LiNbO3-type MgTiO3 (R3c) by PBEsol -> compression modulus 173 GPa; vs experiment: MgTiO3 (R-3): bulk modulus 161 GPa (single crystal, high-pressure single-crystal X-ray diffraction)
enargite-type Cu3PS4, (010)-plane biaxial strain: -1.5%, cell clamped out of plane by AM05 -> calculated direct band gap 1.313 eV
SrCu2O2 (I41/amd), [110] axis strained uniaxially by +1.6% by r2SCAN (remark: without LO-TO splitting) -> highest phonon wavenumber at q = 0 (without LO–TO splitting) 608 cm⁻¹
In6P4SbAs (Cm), (010)-plane biaxial strain: +3%, cell clamped out of plane by r2SCAN -> E_strain 20.86 meV per atom, avg. in-plane stress (+ = tension) 3.783 GPa